DFT results

Formula  Space group  System  Functional  Remark  Result  experiment
MgCu2-type ZrV$_2$  -  -  HSE06  -  volume 17.7 Å³ per atom  volume 17.09 Å³/atom (diffraction)
A-type cerium(III) oxide  -  -  optB88-vdW  -  net moment 0.40 μB per atom  -
scheelite-type BaMoO4  I41/a  -  revPBE+D3  -  highest phonon at Γ with LO-TO splitting 886 cm⁻¹  -
rock-salt RbI  Fm-3m  -  MACE-MPA-0 (a learned potential that was trained on PBE), at its own relaxed structure and not DFT's  -  volume 51.7 Å³ per atom  volume 49.47 Å³/atom (diffraction)
AsSeI  P2$_1$/c  -  LDA  -  calculated band gap 0.91 eV  -
perovskite potassium magnesium fluoride  Pm$\bar{3}$m  -  vdW-DF3-opt2  the highest polar mode's  TO phonon at Γ 468 cm⁻¹  -
Rb$_2$CuCl$_4$ (rubidium tetrachlorocuprate)  Cmce  -  r2SCAN0  -  elastic constant C33 30.4 GPa; elastic constant C44 14.6 GPa; elastic constant C66 5.6 GPa  -
Mg$_2$Pb (magnesium plumbide)  Fm$\bar{3}$m  -  LDA  -  volume 25.6 Å³ per atom  volume 26.62 Å³/atom (diffraction)
BaFeF$_4$ (barium iron fluoride)  Cmc2$_1$  -  PBE  -  static permittivity 13.6  -
L12 TmPt$_3$  -  -  PBEsol  -  volume 16.3 Å³ per atom  volume 16.48 Å³/atom (diffraction)
YNi2B2C  I4/mmm  -  revPBE+D3  -  volume 10.5 Å³ per atom  -
ReB$_4$ (rhenium tetraboride)  P6$_3$/mmc  -  rev-vdW-DF2  -  energy of formation -0.18 eV per atom  -
Na$_7$Co$_2$O$_6$ (sodium cobalt oxide)  C2/c  -  BEEF-vdW  -  volume 14.8 Å³ per atom  volume 14.47 Å³/atom (diffraction)
inverse spinel CuFe2O4  Imma  -  r2SCAN+D3  D3 may have made this false  lattice constant a 5.758 Å; lattice constant b 5.732 Å; lattice constant c 8.795 Å  -
paraelectric cesium dihydrogen phosphate  -  -  r2SCAN0, Reuss's bound, as under hydrostatic pressure  -  bulk modulus 23 GPa  -
ZnTe  F-43m  -  revPBE+D3  -  highest phonon at Γ with LO-TO splitting 210 cm⁻¹; LO phonon at Γ 210 cm⁻¹  zone-centre LO phonon 206 cm⁻¹ (zincblende, single crystal, 298 K, Raman scattering)
Ba3Dy2P4S16  Pbcn  -  r2SCANh  4f levels left out  calculated least direct gap 3.41 eV  -
Pd3P2S8  P-3m1  -  r²SCAN  -  volume 24.4 Å³ per atom  volume 22.54 Å³/atom (diffraction)
defect chalcopyrite zinc thiogallate  -  with r2SCAN cell and atomic positions  G0W0@HSE06  -  calculated least direct gap 4.21 eV  -
Sc-Sn compound Sc$_5$Sn$_3$  P6$_3$/mcm  -  PET-OMATPES (a learned potential that was trained on r2SCAN), at its own relaxed structure and not DFT's  -  energy of formation -0.76 eV per atom  -
NaSc(SeO3)2  Pnma  on the r2SCAN structure  an optimally tuned hybrid with spin-orbit coupling  -  calculated least direct gap 6.57 eV  optical gap 5.5 eV (298 K, UV-vis diffuse reflectance)
A15 V$_3$Ir  -  -  revPBE  -  volume 13.8 Å³ per atom  volume 13.70 Å³/atom (diffraction)
Sr2SnS3F2  Pnma  -  AM05  -  volume 20.8 Å³ per atom  volume 20.79 Å³/atom (diffraction)
NaBrO3  P213  -  revPBE+D3  of the electrons alone, at long wavelengths  refractive index 1.65; birefringence 0.000  refractive index 1.6168 (cubic, at 589 nm)
T′-Nd2CuO4  I4/mmm  -  r2SCAN+U  in its own antiferromagnetic order; 4f moments left out  net moment 0.00 μB per atom  -
cubic lanthanum oxide  Ia$\bar{3}$  -  PBEsol  -  volume 17.9 Å³ per atom  volume 18.62 Å³/atom (diffraction)
cubic boron arsenide  F$\bar{4}$3m  -  PBE0  -  highest phonon at Γ with LO-TO splitting 724 cm⁻¹; LO phonon at Γ 724 cm⁻¹  zone-centre LO phonon 714 cm⁻¹ (zinc blende, Raman scattering)
EuIrGe$_3$ (europium iridium germanide)  I4mm  -  PET-OMat, Reuss's bound at 300 K, on a structure that the potential relaxed and DFT didn't  -  bulk modulus 82 GPa  bulk modulus 101.4 GPa (powder, synchrotron XRD in neon)
alpha-MnAs  P63/mmc  -  HSEsol  -  volume 18.0 Å³ per atom  MnAs (Pnma): volume 16.73 Å³/atom (diffraction)
α-molybdenum trioxide  Pnma  structure relaxed with r2SCAN+rVV10  G0W0@HSE06  -  calculated band gap 3.99 eV  band gap 3.0 eV (orthorhombic layered)
α-aluminum hydride  -  -  PBE0  -  calculated band gap 4.27 eV  optical gap 3.72 eV (powder, UV-vis diffuse reflectance absorption edge)
Pb$_5$S$_2$I$_6$  C2/m  -  HSEsol  -  calculated least direct gap 2.37 eV  band gap 1.73 eV (diffuse reflectance)